Simulation summary

When YFeB2O6 (space group R-3) is calculated with r2SCAN-L (remark: not the ground state), the magnetic moment is 0.5 μB per atom.
When Mn3NiAs (space group P-4m2) is calculated with hybrid DFT (HSE06), the magnetic moment is 0.0 μB per atom.
We ran rMGGAC on La2MnZnN (space group P4/mmm) and found that its magnetic moment is 0.0 μB per atom.
When CuSeO3 (space group P-1) (at 4 GPa) is calculated with HSE03 (remark: not the ground state), the magnetic moment is 0.2 μB per atom. When CuSeO3 (Pnma) at ambient pressure is measured, the saturation moment per atom is 0.16 μB (powder, SQUID magnetometry in 1 T).
When Mg2NiO3 (space group Immm) (-0.5% uniaxial strain parallel to [100]) is calculated with PBEsol+U, the magnetic moment is 0.0 μB per atom.
When MnFe2Pb3 (space group Cmmm) is calculated with DFT-PBEsol, the magnetic moment is 1.1 μB per atom.
When ZrNi3Si2 (space group P6/mmm) is calculated with hybrid DFT (HSE06), the magnetic moment is 0.3 μB per atom.
When Ti2Co (space group I4/mmm) is calculated with OFR2, the magnetic moment is 0.1 μB per atom.
We ran r2SCAN+SOC on BaCrF6 (space group R-3m) (at 12 GPa) and found that its magnetic moment is 0.2 μB per atom.
We ran PBEsol+SOC on Cr3Fe3Ir2N2 (space group Fmmm) (remark: doubtful) and found that its magnetic moment is 0.3 μB per atom.
When V2MoWO10 (space group P-4) is calculated with BEEF-vdW (remark: not the ground state; doubtful: it relaxed to a cell whose proportions differ from the given one's by over 8%), the magnetic moment is 0.1 μB per atom.
We ran TASK on Na3MnH6 (space group R-3) (-3.6% biaxial strain in the (11-20) plane) and found that its magnetic moment is 0.4 μB per atom.
We ran r2SCAN+rVV10 on B35 FeGe (-1.2% uniaxial strain parallel to [1-100]) and found that its magnetic moment is 1.1 μB per atom. Measurements on FeGe (P213) find a net moment of 0.5 μB/atom (on a bulk sample).
When L21 MnIr2Ga is calculated with DFT (r2SCAN), the magnetic moment is 1.0 μB per atom.
We ran DFT-PBEsol on CoPtCu2 (space group C2/m) and found that its magnetic moment is 0.4 μB per atom.
When CuGeF6 (space group P-1) (-1% equibiaxial strain in (001)) is calculated with sX-LDA, the magnetic moment is 0.1 μB per atom.